Simulation summary

MoB2 (P63/mmc); MACE-MPA-0 (machine-learned potential); V/N: 9.3 Å3/atom [lab value: MoB2 (P6/mmm): volume 8.36 Å³/atom (diffraction)]
Zr2SeS (Imm2); r2SCAN meta-GGA; E_form: -1.69 eV atom⁻¹
NbFeP (F-43m); DFT (PBEsol) (remark: without LO-TO splitting); top zone-centre optical mode: 327 cm^-1
Ba2Ti2N3F3 (#8); PET-MAD-S 1.6 (machine-learned potential) (remark: without LO-TO splitting); top zone-centre optical mode: 856 cm^-1